| Formula | Symmetry | System | Functional | Remark | Result | experimental value |
|---|---|---|---|---|---|---|
| 3R-tungsten disulphide | - | biaxial ε∥ = -1.5%, (0001) plane | DFT (LDA) | - | calculated lowest direct band-gap energy E_dir 2.134 eV | unstrained WS2 (3R, R3m): smallest direct gap = 2.06 eV (77 K, A exciton transition energy, exciton binding not added) |
| TiTaAl6 | Cmmm | - | DFT (r2SCAN) | - | volume 16 A^3/atom | - |
| trigonal barium silicide | P-3m1, No. 164 | applied [11-20]–[0001] shear of +3% | MACE-MPA-0 (machine-learned potential) | without LO-TO splitting | highest phonon wavenumber at q = 0 (without LO–TO splitting) 351 cm-1 | BaSi2 (orthorhombic, Pnma): highest zone-centre phonon = 486 cm⁻¹ (film, Raman microscopy) |
| tetragonal Ba2ZrPbO6 | P4/mmm, No. 123 | biaxial ε∥ = -1%, (110) plane | DFT (PBE) | - | volume 15 A^3/atom | - |
| tetragonal Cs2LiInI6 | P4/mmm, No. 123 | under 2 GPa pressure | PBE+D3 | - | density of states within about 0.2 eV of the Fermi energy 0.182 states/eV per atom | - |
| monoclinic Ca3MnO4 | C2/m, No. 12 | - | LDA+U | - | max. atomic spin moment ms 4.576 Bohr magnetons | - |
| rhombohedral ordered Ge0.75Si0.25 | R-3m, No. 166 | biaxial ε∥ = +1%, (0001) plane | DFT (PBE) | without LO-TO splitting | highest phonon wavenumber at q = 0 (without LO–TO splitting) 448 cm-1 | - |
| monoclinic Au3Ag4In5 | Cm, No. 8 | -2.25% equibiaxial strain in (010), other strain components zero | DFT (r2SCAN) | doubtful | energy relative to the unstrained structure 12.73 meV atom⁻¹ | - |
| monoclinic In3GaPAs3 | Pm, No. 6 | biaxial ε∥ = +2.4%, (100) plane | DFT (PBEsol) | - | energy relative to the unstrained structure 7.183 meV atom⁻¹; mean in-plane stress (negative in compression) 1.829 GPa | - |
| ScTe | P63/mmc | +3% uniaxial strain along [11-20], other dimensions held | DFT (r2SCAN) | - | calculated band-gap energy 0.0 eV | - |
| β-molybdenum digermanide | I4/mmm, No. 139 | - | DFT (PBEsol) | - | density of states within about 0.2 eV of the Fermi energy 0.237 states/eV per atom; average electron speed at the Fermi level 4.005 10⁵ m/s; ΔE (vs. Pnma phase) 7.93 meV atom⁻¹ | - |
| monoclinic ordered Sn0.4Ge0.6 | Cm, No. 8 | biaxial ε∥ = +0.75%, (001) plane | PET-MAD-S 1.6 (machine-learned potential) | - | volume 28 A^3/atom | - |